Calculated properties

With r²SCAN, we obtain for orthorhombic AlZr3N (#63) a mass per unit volume of 5.97 g/cc, an E_compound − E_competing phases of -44 meV per atom, an atomisation energy per atom of 6.19 eV/atom and a total DOS at the Fermi energy of 0.51 per eV per atom. With the study of a defect (r²SCAN, against HSE06's band edges), we obtain for interstitial F in Ba2ZnO3 (C2/c) a mid-gap defect formation energy in the most favourable chemical-potential limit of 0.62 eV and a ΔEf of the interstitial (EF at mid-gap, μ of the pure element) of -3.36 eV. With r²SCAN, we obtain for BiInO4 (Cmmm) an average volume per atom of 13.4 Å³/atom. With r²SCAN, we obtain for TiNi6Ge (Fm-3m) a ΔHf of -0.31 eV/atom. Calculations on monoclinic MoYN2 (#13) with r²SCAN yield a largest site-resolved magnetic moment of 1.11 Bohr magnetons, a magnetization of 0.00 T and an energy of the lowest non-ferromagnetic order relative to the ferromagnetic state of -132 meV per magnetic atom. Calculations on cubic Na3PSe4 with r²SCAN yield an average volume per atom of 24.3 Å³/atom. Calculations on TiVB4 (P6/mmm) with r²SCAN yield an elongation of the equilibrium crystal habit of 1, an ECS flatness of 1.06, a relative area of the most exposed facet family in the Wulff construction of 94 %, a Wulff-shape surface energy Σγ_hkl A_hkl/ΣA_hkl of 2.695 J/m², a formation energy ΔEf for a 5 nm crystallite of -0.759 eV/atom and an equilibrium crystal shape (ECS) sphericity Ψ of 0.90. Calculations on monoclinic FeSeO3F (#14) with r²SCAN+U yield a ΔHf of -1.53 eV/atom. With the study of doping limits (r²SCAN, against HSE06's band edges), we obtain for monoclinic MgCu2SiSe2S2 (#5) an n-type doping limit below the conduction band minimum of 1.397 eV and a p-type Fermi level limit above Ev of 0.09 eV. Calculations on the (100) surface of LaFeGe3 (I4mm) with r²SCAN yield an electron work function of 3.74 eV. With RPA, on RPBE's structures, we obtain for the orthorhombic Mo7Ta(001) surface (#71) (sites: 1) a S adsorption energy (RPA) of -3.39 eV. Calculations on a neutral V_Mg center in trigonal Mg2CaN2 (#164) (at the Mg-rich extreme) with r²SCAN yield a formation energy E_f of 4.28 eV. Calculations on orthorhombic Sn15Pt16MnMg32 (#42) with r²SCAN yield a ΔHf of -0.60 eV/atom. Calculations on the perovskite ZrCaS3(100) surface (#62) with r²SCAN yield a surface energy γ of 0.67 J/m². With r²SCAN+rVV10, we obtain for rhombohedral MgRb4Cl6 (#167) a mass per unit volume of 2.89 g/cc, an E_compound − E_competing phases of 0 meV per atom and an atomisation energy per atom of 3.48 eV/atom. Calculations on the (110) surface of TiTc (Pm-3m) with r²SCAN yield a surface energy γ of 2.64 J/m². With r²SCAN, we obtain for the (01-12) surface of Fe6Co (R-3m) an electron work function of 3.79 eV. With PBEsol ΔSCF, scaled to measurement, we obtain for olivine-type Ca2SiSe4 an estimated E_abs (Ce³⁺, lowest 4f→5d) of 2.77 eV. With r²SCAN, we obtain for the tetragonal SnNi3Zn4Mg24O32(101) surface (#139) (remark: may be polar) a surface energy γ of 1.27 J/m². With r²SCAN, we obtain for CaAsI (P21/m) an average volume per atom of 30.2 Å³/atom. Calculations on the (01-18) surface of Ti4C3N (R-3m) with r²SCAN (remark: on (01−18), N next to Ti, H to C and Ti) yield an energy barrier for NH3 dissociation from the molecularly adsorbed state (r²SCAN) of 1.04 eV, an Ea(NH3(g) dissociative adsorption, r2SCAN) of 0.24 eV and a NH3 dissociation TS energy (r2SCAN) of 0.242 eV. With r²SCAN, we obtain for Ta5Mo11 (P4/mmm) a ΔHf of -0.17 eV/atom. With r²SCAN, we obtain for Cu2ZnSnS4 (I-4) a high-frequency dielectric constant ε∞ (r2SCAN) of 9.20. Experiment gives it an electronic permittivity of 7.2 (room-temperature ellipsometry). With r²SCAN+U+rVV10, we obtain for the (10-11) face of black dioptase (CuSiO3) (#148) a surface energy γ of 0.76 J/m².